Computed values

InK2RbCl4 [P2/m] by DFT (PBEsol) → calculated minimum vertical band gap 3.395 eV
Sn3Ag2Sr [P6/mmm] by MS-PBEl → calculated energy band gap 0.00 eV
GaSrCaSi [Amm2] by HSE03 → calculated energy band gap 0.00 eV
Mo3SSe5 [P3m1] by rVV10 → K0 48 GPa
Ga7P3AsSb3 [R3m] by DFT (PBEsol) → lowest optical phonon frequency at Γ (imaginary shown as negative) 30.01 cm-1, directionally averaged lattice thermal conductivity κL at 300 K 13.85 W/mK, in-plane (⊥ c) lattice thermal conductivity at 300 K 16.20 W/mK, κL along the c axis at 300 K 9.144 W/mK, lattice thermal conductivity (κxx + κyy + κzz)/3 at 300 K with one isotope per element 14.10 W/mK
K4BeBi2 [R-3m] by DFT (r2SCAN) (remark: doubtful) → directional harmonic mean hole mass ⟨1/mh*⟩⁻¹ 1.596 mₑ
Mg2Si2PSbAs2 [C2], (001) biaxial strain, ε = -1.5% by hybrid DFT (HSE06) → calculated minimum vertical band gap 1.506 eV
BaSiN2 [I-42d], (110) biaxial strain, ε = +0.8% by evGW0@r2SCAN → calculated energy band gap 3.28 eV; vs experiment: unstrained BaSiN2 (Cmce): optical gap = 4.1 eV (roughly, at an unstated temperature)
YCa2S3 [P-3m1] by OFR2 (remark: doubtful: it includes the strain energy of another functional's geometry) → formation energy -2.26 eV/atom
CsAuCdTe2 [Cmme] by DFT (r2SCAN) → directional harmonic mean hole mass ⟨1/mh*⟩⁻¹ 0.620 mₑ
RhZrHf2 [P4/mmm], uniaxially strained by +1.6% along [110], zero transverse strain by DFT (r2SCAN) → density of electronic states g(E) within roughly 0.2 eV on either side of the Fermi level 0.892 states/eV per atom, mean Fermi velocity ⟨vF⟩ 3.575 10⁵ m/s, strain energy 3.168 meV per atom, stress along the uniaxial loading direction (positive for tension) 3.117 GPa
Ga2In2SSe3 [Pm], (001)-plane biaxial strain: -3%, cell clamped out of plane by PET-OMat-S+D3(BJ) (machine-learned potential) (remark: without LO-TO splitting) → highest Γ-point phonon frequency 306 cm-1
VAlGaInAs4 [Pm], [100] axis strained uniaxially by +2.4% by DFT (PBEsol) → magnetic moment 0.25 μ_B/atom
WOF3 [Cmcm] by r2SCAN+rVV10 → density of electronic states g(E) within roughly 0.2 eV on either side of the Fermi level 0.757 states/eV per atom
Zn7S2Te5 [R3m] by PET-MAD-S 1.6 (machine-learned potential) → VRH shear modulus G 26.47 GPa, polycrystalline Young's modulus (Hill) 68.01 GPa, c11 91.41 GPa, c12 34.18 GPa, c13 29.45 GPa, c33 104.7 GPa
Ag2CaSe4 [I4_1/a] by PET-OMAD-S (machine-learned potential) → formation energy -0.49 eV/atom
BiLu2Te [C2/m] by DFT (PBEsol) → average volume per atom 27.6 A^3/atom
Sc5SbAs4 [Immm] by r2SCAN+rVV10 → density of electronic states g(E) within roughly 0.2 eV on either side of the Fermi level 0.126 states/eV per atom
In2AsN [P4/mmm], 2 GPa by hybrid DFT (HSE06) → lowest optical phonon frequency at Γ (imaginary shown as negative) -194.6 cm-1
HgCd3S2Se2 [R3m], (10-10) biaxial strain, ε = +2% by hybrid DFT (HSE06) → calculated minimum vertical band gap 0.983 eV, strain energy 5.285 meV per atom, direction-averaged in-plane stress σip (positive for tension) 1.548 GPa
Hf2SiN [Immm] by DFT (r2SCAN) → formation energy -0.54 eV/atom
BiGaO3 [Cm] by DFT (PBEsol) → formation energy -1.58 eV/atom
InGaBAs3 [Cm] by DFT-LDA (remark: doubtful: it includes the strain energy of another functional's geometry) → formation energy -0.04 eV/atom
CSe2 [Cmce], 4.5 GPa by DFT-LDA → average volume per atom 19.6 A^3/atom
AgSb [Fm-3m] by LAK → density of electronic states g(E) within roughly 0.2 eV on either side of the Fermi level 0.556 states/eV per atom, mean Fermi velocity ⟨vF⟩ 10.54 10⁵ m/s
Fe2Si [P-3m1], (0001) biaxial strain, ε = +1% by DFT-LDA → average volume per atom 10.3 A^3/atom
PbSrBr2Cl2 [P-4m2] by DFT (PBEsol) (remark: doubtful: the cell and its end members may not have kept one structure) → excess enthalpy over a mechanical mixture of P4/mmm SrPbCl4 and P4/mmm SrPbBr4 10.75 meV per atom
PtZnSb [F-43m] by rSCAN → formation energy -0.44 eV/atom
ZnHg3MgTe5 [R3m], 6 GPa by r2SCAN+D3(BJ)-ATM → calculated energy band gap 0.51 eV
AlMg2NaSe4 [I-42m] by hybrid DFT (HSE06) → calculated energy band gap 3.58 eV
Pt5GeSi3 [Amm2] by MS-B86bl (remark: doubtful: it includes the strain energy of another functional's geometry) → formation energy -0.31 eV/atom
BiSb3S4Te2 [Cm], [010] axis strained uniaxially by -2% by PBEsol+D3(BJ) → calculated energy band gap 0.59 eV